First-principles data

- monoclinic hafnium oxide, (010) face, 10.3 Å film: hybrid DFT (HSE06) theoretical smallest direct gap 2.929 eV; vs experiment: bulk HfO2 (monoclinic, P21/c): smallest direct gap = 5.61 eV (powder, 300 K, diffuse reflectance)
- potassium phosphide (P6<sub>3</sub>/mmc), (0001) face, 19.4 Å film: DFT (r2SCAN) theoretical smallest direct gap 0.809 eV
- 2H-lead iodide (P-3m1), two-dimensional crystal, 1 layer: DFT (LDA) theoretical smallest direct gap 2.731 eV; vs experiment: bulk PbI2 (P-3m1): band gap = 2.3 eV
- TiO2(B) (C2/m), (001) surface, 18.8 Å film: PW91 theoretical smallest direct gap 2.793 eV; vs experiment: bulk TiO2 (anatase, I41/amd): smallest direct gap = 3.5 eV
- SnSi3 (Pmma), (100) surface, 6.0 Å film, hydrogen-capped: DFT-PBE theoretical smallest direct gap 0.944 eV
- wurtzite ZnO (P63mc), (10-10) surface, 8.5 Å film: HSE06@PBE theoretical smallest direct gap 2.629 eV; vs experiment: bulk ZnO (wurtzite, P63mc): band gap = 3.4 eV (300 K)
- Ga<sub>2</sub>AlAs<sub>2</sub>Sb (Imm2), (010) face, 8.3 Å film: HSEsol theoretical smallest direct gap 1.646 eV
- aluminum arsenide (Pa-3), (001) face, 13.9 Å film: HSE06@PBE theoretical smallest direct gap 1.734 eV; vs experiment: bulk AlAs (zincblende, F-43m): smallest direct gap = 3.02 eV (300 K, earlier measurement quoted from literature)
- WMoSe<sub>4</sub> (Cc), two-dimensional crystal, 2 layers: HSE06@PBE theoretical smallest direct gap 1.912 eV; vs experiment: bulk WMoSe4 (alloy, P63/mmc): smallest direct gap = 1.6 eV (80 K, reflectance)
- Mg5ZnO6 (Cmmm), (010) surface, 6.3 Å film: hybrid DFT (HSE06) theoretical smallest direct gap 4.760 eV
- BiSbSeTe<sub>2</sub> (R3m), two-dimensional crystal, 1 layer: hybrid DFT (HSE06) theoretical smallest direct gap 1.456 eV
- Bi<sub>3</sub>SbTe<sub>6</sub> (Pm), two-dimensional crystal, 3 layers: HSE06@PBE theoretical smallest direct gap 0.643 eV
- Zn<sub>3</sub>S<sub>2</sub>Se (P3m1), (11-20) face, 3.9 Å film: DFT-PBEsol theoretical smallest direct gap 2.709 eV
- InGaSeTe (R3m): hybrid DFT (HSE06) (remark: doubtful: the step to a band edge, which was taken from another method's bands, may not hold here) theoretical smallest direct gap 0.463 eV
- silicon: DFT-PBEsol theoretical smallest direct gap 2.509 eV; vs experiment: smallest direct gap = 3.4 eV (300 K)
- Pb<sub>4</sub>SnSe<sub>5</sub> (I4/mmm), (100) face, 8.6 Å film: vdW-DF-cx theoretical smallest direct gap 0.872 eV
- silica, (110) thin film, about 12 Å thick: PBE0@PBE theoretical smallest direct gap 6.667 eV
- SnSiO<sub>4</sub> (Cmmm), (010) face, 9.6 Å film: DFT-PBE theoretical smallest direct gap 1.521 eV
- HfZrO4 (P21), (001) surface, 5.2 Å film: HSE06@PBE theoretical smallest direct gap 4.580 eV
- OsRuAs<sub>4</sub> (P2/m): DFT (LDA) theoretical smallest direct gap 0.707 eV
- potassium hexafluoroarsenate (R-3), (11-20) face, 7.4 Å film: HSE06@PBE theoretical smallest direct gap 8.123 eV
- lithium scandate (P4<sub>1</sub>2<sub>1</sub>2), (001) face, 8.2 Å film: hybrid DFT (HSE06) theoretical smallest direct gap 4.581 eV
- BN, (110) film, about 9 Å thick: DFT-PBE theoretical smallest direct gap 2.704 eV
- MgZnSe2 (R-3m), (10-10) surface, 5.5 Å film: r²SCAN+rVV10 theoretical smallest direct gap 1.422 eV